Computed values

compound; space group; case; functional; remark; result; lab value
δ′-NbN; P63/mmc; (10-10) surface, 7.7 Å film; PET-OMAD-S (machine-learned potential); -; surface formation energy 1.9 J m-2; -
Al1 Ga7 N8; P3m1; -; HSE06@PBE; -; computed band gap 3.2 eV; -
LiInTe2 (lithium indium telluride); P3m1; -; HSE06+D3(BJ); -; computed smallest valence-to-conduction band gap at the same k-point 0.692 eV; LiInTe2 (tetragonal, I-42d): band gap = 1.5 eV (direct)
zincblende cadmium sulphide; F-43m; -; PBEsol; -; "G_Hill 17.51 GPa; Hill-averaged Young's modulus 47.97 GPa; elastic modulus C11 74.25 GPa; elastic modulus C12 54.95 GPa; elastic modulus C44 26.08 GPa; isotropic Poisson ratio (VRH) 0.370"; CdS (P63mc): shear modulus = 15 GPa, Young's modulus = 45 GPa, Poisson's ratio = 0.38
Cu2CoSnS4 (CCoTS); I-42m; neutral Va_Sn, 32-atom supercell, referenced to the pure elements; LDA; doubtful: it includes the strain energy of another functional's geometry; ΔEf 2.2 eV; -
Nb1 S8 V1 W2; Pmm2; neutral Va_S (site 4 of 4), supercell size: 24 atoms; PBE; doubtful; total spin magnetic moment of the cell 0.000 μB; -
Ba2 O9 Sr1 Ti3; P3m1; Bi_Ti (site 3 of 3), 1 in every 6 substituted; PBE; -; "computed width of the largest electronic gap close to EF 1.554 eV; computed ε(lowest unoccupied) − ε(highest occupied) 0.086 eV"; -
Fe8 Hf2 Mo1 W1; P3m1; -; PBEsol; doubtful; mean atomic volume 12 A^3/atom; -
ZnZrF6 (zinc hexafluorozirconate); Fm-3m; neutral Va_Zr, supercell size: 32 atoms; PBE; -; "total spin magnetic moment of the cell 4 μB; largest local spin magnetic moment μ_spin 0.403 μB"; -
β-zirconium monosilicide; Cmcm; (110)-oriented surface, slab thickness = 13.9 Å; PBEsol; -; surface formation energy 2.6 J m-2; -
Al1 Ga1 K1 Na1 Te4; I222; -; PET-OMAD-S+D3(BJ) (machine-learned potential); -; mean atomic volume 27 A^3/atom; -
cubic BaCl2; Fm-3m; Ca substituting for Ba, 1 in 8; r2SCAN; -; "computed width of the largest electronic gap close to EF 5.609 eV; computed ε(lowest unoccupied) − ε(highest occupied) 5.609 eV"; -
Mo1 O12 Te1 W2; P1; -; PBEsol; doubtful; hole conductivity effective mass (directional harmonic mean) 1.693 m₀; -
Fe1 Pd1 Si2; P2_1; (001)-oriented surface, slab thickness = 14.0 Å; PBE; doubtful; "nearest-neighbor distance averaged over all atoms 2.356 Å; z_max − z_min of the slab's atomic positions 12.79 Å; shortest interatomic distance d_min 2.291 Å"; -
hexagonal GeSb2Te4; R-3m; -; PBE; -; E_form 0.0 eV per atom; formation enthalpy = -79.14 kJ/mol (layered tetradymite-like, 298 K, silver-saturated, extrapolated from 455-505 K, EMF of galvanic cells)
Cr1 Hf1 N3 Nb1; P3m1; S_N (next to 3 Hf and 3 Nb), 1 in every 12 substituted; PBEsol; doubtful: the cells may differ in a second way, such as a distortion that only some of them made, so their differences needn't come from the stated change; "density of electronic states g(E) within roughly 0.4 eV on either side of the Fermi level 0.362 states/eV per atom; spin polarization P close to the Fermi level -7.08 %; total spin magnetic moment of the cell 8.516 μB; largest local spin magnetic moment μ_spin 2.445 μB"; -
Th2S3-type titanium sesquioxide; -; (001)-oriented surface, slab thickness = 16.4 Å; LDA; doubtful; work function 3.8 eV; Ti2O3 (R-3c): work function = 3.9 eV (single crystal, (10-12) face, UHV cleaved)
C1 N1 Nb1 Ti1; P-1; neutral Va_N (next to 2 Nb and 4 Ti), 32-atom supercell, referenced to the pure elements; r2SCAN+D3(BJ)-ATM; doubtful: it includes the strain energy of another functional's geometry; ΔEf 2.5 eV; -
Cu1 Ge1 N4 Sc2; P-6m2; -; vdW-DF; -; density of electronic states g(E) within roughly 0.2 eV on either side of the Fermi level 0.413 states/eV per atom; -
CuInSe2 (copper indium diselenide); R3m; (11-20)-oriented surface, slab thickness = 4.1 Å; PET-OMat-S (machine-learned potential); -; surface formation energy 0.2 J m-2; -
In3 Ni2; -; thin film exposing the (0001) face, about 11 Å thick, with silicon in place of the outermost indium; rVV10; -; work function 5.1 eV; -
zinc-blende GaP; F-43m; -; MACE-MPA-0+D3(BJ) (machine-learned potential); -; mean atomic volume 20 A^3/atom; volume = 20.24 Å³/atom (diffraction)
Ge3N4; P31c; neutral N vacancy (site 2 of 4), 28-atom cell; PBEsol; doubtful; "total spin magnetic moment of the cell 0.407 μB; largest local spin magnetic moment μ_spin 0.019 μB"; -
1T-hafnium diselenide; -; free-standing 2D crystal, 1-layer-thick film; revPBE; -; electron affinity (EA) 4.9 eV; -
Al2 Ga1 In1 P4; Cm; (010)-oriented surface, slab thickness = 9.8 Å; r2SCAN; -; computed smallest valence-to-conduction band gap at the same k-point 1.590 eV; -
Ni1 Pt1 Si1; I-4m2; -; PBE; -; incompressibility 188 GPa; -
Mg6TeSeO12; R-3; -; HSE06@PBE; -; computed band gap 4.5 eV; -
Sn4Se5S3; Cm; neutral Se vacancy (site 1 of 3), 24-atom cell, from the pure elements; r2SCAN; -; ΔEf 1.3 eV; -
Al2AsBi; P3m1; neutral Al vacancy (next to 1 As and 3 Bi), 36-atom cell, from the pure elements; PBE; doubtful; ΔEf 0.8 eV; -
α-Ta2C; P-3m1; Mo substituting for Ta, 1 in 18; PET-OMAD-S (machine-learned potential); -; substitution energy E_sub 0.7 eV; -
Ga4 Mo2 Sc1; I4/mmm; (101)-oriented surface, slab thickness = 8.2 Å; PBEsol; -; density of electronic states g(E) within roughly 0.2 eV on either side of the Fermi level 0.544 states/eV per atom; -
C1 N1 Nb2; Pnnm; -; r2SCAN; doubtful: it includes the strain energy of another functional's geometry; mixing energy relative to NbN and NbC in the P63/mmc structure -9.214 meV per atom; -